orthorhombic GeSe, two-dimensional structure, 4L by HSE => calculated VBM–CBM gap 1.33 eV [measured: GeSe (Pnma): band gap = 1.26 eV (nanostructure, 4 layers, diffuse reflectance)]